We ran DFT-PBEsol on Pb3S2Se (Immm, no. 71) and found that its calculated E_g is 0.2 eV.

We ran DFT-r2SCAN on MnGaS2I (P2/m) and found that its ρ is 4.208 g/cm3, its mean nearest-neighbor separation is 2.505 Å, its unit cell dimension a is 4.790 Å, its unit-cell edge length b is 3.572 Å, its c-axis lattice parameter is 7.472 Å and its angle between the a and c axes of the conventional cell is 103.0 deg.

When GeSi5C5Sn (Pm, no. 6) (+2% biaxial strain in the (001) plane, other dimensions held) is calculated with DFT-PBEsol, the electronic DOS in a window of about ±0.4 eV centered on the Fermi energy is 0.107 states/eV per atom, the strain energy is 11.41 meV/atom and the average in-plane stress (σ_xx + σ_yy)/2 (tensile > 0) is 7.169 GPa.

When ZrBr4 (P2/c) is calculated with DFT (LDA), the calculated minimum vertical band gap is 2.728 eV.

We ran DFT-HSE06 on InBN2 (Pmm2, no. 25) and found that its calculated minimum vertical band gap is 1.360 eV.

When AlBN2 (Pmm2, no. 25) (at 1.5 GPa) is calculated with GLLB-SC (remark: doubtful), the m_h* (harmonic average over directions) is 1.132 m_e.

We ran r2SCAN+rVV10 on Al2BiPO8 (P222, no. 16) and found that its calculated minimum vertical band gap is 2.101 eV.

We ran DFT-r2SCAN on ordered Hf0.5Zr0.5O2 (Pc, no. 7) and found that its m_h* (harmonic average over directions) is 1.825 m_e.

When HfSnSSe3 (P3m1, no. 156) is calculated with DFT-r2SCAN, the m_h* (harmonic average over directions) is 0.296 m_e.

When CeHfN2 (P4/mmm, no. 123) is calculated with PET-OMat-S (machine-learned potential), the heat of formation is -1.6 eV/atom.

We ran DFT-r2SCAN on Ni and found that its electronic DOS in a window of about ±0.2 eV centered on the Fermi energy is 1.393 states/eV per atom, its average v_F is 3.303 10⁵ m/s, its spin polarization near the Fermi level is -79.81 % and its maximum local spin moment is 0.744 μ_B. As measured, it has an ordered moment of 0.62 μB (for Ni, neutron scattering).

We ran DFT-PBEsol on Ga2Al2GeO8 (C2/m) and found that its volume is 10 Å^3/atom.

We ran DFT (LDA) on Ca2SnZrO6 (Fm-3m, no. 225) (remark: doubtful: it includes the strain energy of another functional's geometry) and found that its heat of formation is -3.0 eV/atom.

When C14 Laves phase ThMn2 (P63/mmc) is calculated with DFT (LDA), the total magnetic moment per atom is 1.5 μB per atom.

We ran DFT-PBE on Ag7In3 (C2, no. 5) and found that its heat of formation is 0.0 eV/atom.

We ran DFT-PBEsol on K2Na2OI2 (I4/mmm, no. 139) (+1.8% shear strain between [100] and [001]) and found that its strain energy is 0.155 meV/atom and its tangential stress is 0.093 GPa.